DFT results

Formula  Symmetry  Case  Theory  Remark  Calculated energy band gap [eV]  measured
HoFe2Ge2  I4/mmm  -  r2SCAN  4f levels left out  0.0  band gap = 0 eV (metallic, no gap)
cuspidine-type Gd$_{4}$Ga$_{2}$O$_{9}$  -  -  HSE06  -  5.2  -
Ga$_{11}$Si$_{36}$C$_{36}$SbN$_{12}$  Cm  -  HSE06  -  1.3  -
Au$_{2}$Ga$_{2}$Te$_{3}$Se  C2  -  HSE06  -  0.2  -
orthorhombic DyAlO$_{3}$  -  -  HSE06  4f levels left out  7.5  -
Te2O5  P21  -  HSE06  -  3.2  -
SrBe$_{3}$O$_{4}$  P$\bar{6}$2c  -  HSE06  -  5.7  -
Mn$_{4}$RhS$_{8}$  C2/m  -  HSE06  -  0.2  -
MnAs$_{2}$Se$_{4}$  R$\bar{3}$m  -  r²SCAN+rVV10  -  0.7  -
AgAuCl$_{4}$  C2/c  -  HSE06  -  1.8  -
Sn$_{2}$Nb$_{2}$O$_{7}$  Cmc2$_{1}$  -  HSE06  -  2.4  Sn2Nb2O7 (pyrochlore, Fd-3m): band gap = 2.4 eV
Ba$_{3}$Zn$_{6}$Si$_{4}$TeO$_{20}$  C2/m  -  HSE06  -  4.7  Ba3Zn6Si4TeO20 (monoclinic): band gap = 4.4 eV
ZnGaAsS  R3m  -  DD-RSH-CAM with spin-orbit coupling  -  2.1  -
MgIn2GeN4  Pc  -  G0W0 with spin-orbit coupling  -  2.3  -
pyrochlore Ca$_{2}$Sb$_{2}$O$_{7}$  -  -  r²SCAN+rVV10  -  0.7  Ca2Sb2O7 (Imma): band gap = 4.02 eV
CaB4O6F2  P-1  -  HSE06  -  7.7  -
Ba5Sb2O2  Ima2  -  HSE06  -  1.6  -
Sr2SmSbO6  P21/c  -  DD-RSH-CAM  4f levels left out  7.2  -
Si-I  -  -  r2SCAN  -  0.8  band gap = 1.17 eV (diamond)
ZrWMoO8  P3m1  -  HSE06  -  4.8  -
AgCd$_{3}$  P$\bar{6}$m2  -  r²SCAN+rVV10  -  0.0  -
Ca$_{16}$MnZr$_{15}$O$_{48}$  P$\bar{1}$  -  r²SCAN0  -  5.1  -
Ag2Ga2TeSe3  C2  -  HSE06 with spin-orbit coupling  -  1.2  -
Ti$_{8}$Al$_{24}$C  R3m  no spin  r2SCAN  -  0.0  -
Cu$_{2}$ZrSeS$_{2}$  C2/m  -  DD-r²SCANH with spin-orbit coupling  -  1.2  -
Sn$_{7}$W$_{8}$TcO$_{32}$  C2  -  HSE06  -  1.7  -
SrSn$_{2}$Br$_{6}$  C2/m  -  G0W0 with spin-orbit coupling  -  4.2  -
PbZrF$_{6}$  C2/m  -  G0W0 with spin-orbit coupling  -  7.6  -
K$_{2}$SiTe$_{5}$  I4/mcm  -  HSE06  -  1.1  -
Y2ZrO5  C2/c  -  DD-RSH-CAM with spin-orbit coupling  -  6.1  -
PbCu$_{16}$Si$_{7}$Se$_{16}$S$_{8}$  Pm  -  r²SCANh  -  0.6  -
VSi$_{2}$O$_{6}$  C2/c  -  HSE06  -  3.0  -